First-principles data

1. HfSiC₂ (#160): PET-OMat-S (machine-learned potential) C44 21.57 GPa, Poisson's ratio (Voigt–Reuss–Hill average) 0.347, longitudinal sound speed in the polycrystalline material 5.683 km s⁻¹, transverse elastic wave velocity in the polycrystal 2.748 km s⁻¹, Θ_D (elastic) 387.5 K
2. ordered Ba₀.₅Sr₀.₅ZrO₃ (#63), -1.6% (001) biaxial strain: rigid-ion Morse (force field) volume per atom 14.2 Å3/atom
3. sodium scandium tetrafluoride (NaScF₄) (#166): SCAN ΔH_f -3.85 eV/atom
4. 6H-zinc selenide, +1.5% strain applied along the [11̄00] axis: r²SCAN calculated lowest direct bandgap 1.906 eV; vs measured: unstrained ZnSe (F-43m): band gap = 2.8 eV (0 K)
5. VZrC₂ (#12), uniaxial ε_[100] = +1.6%, ε_⊥ = 0: r²SCAN mean distance to the closest neighbouring atom 2.189 angstrom, shortest C–neighbor distance in the first coordination shell 2.163 angstrom, longest C–neighbour distance in the first coordination sphere 2.344 angstrom
6. MgCaAsBr (#25): SevenNet-0 (machine-learned potential) bulk modulus B 31 GPa
7. W₂TiTa (#10): GGA-PBEsol density of states within about 0.2 eV of the Fermi energy 1.151 states/eV per atom, mean Fermi velocity ⟨v_F⟩ 3.876 10⁵ m/s
8. zinc-blende BP (F-43m): PBE+D3 (remark: doubtful) volume per atom 11.6 Å3/atom; vs measured: volume = 11.77 Å³/atom (diffraction)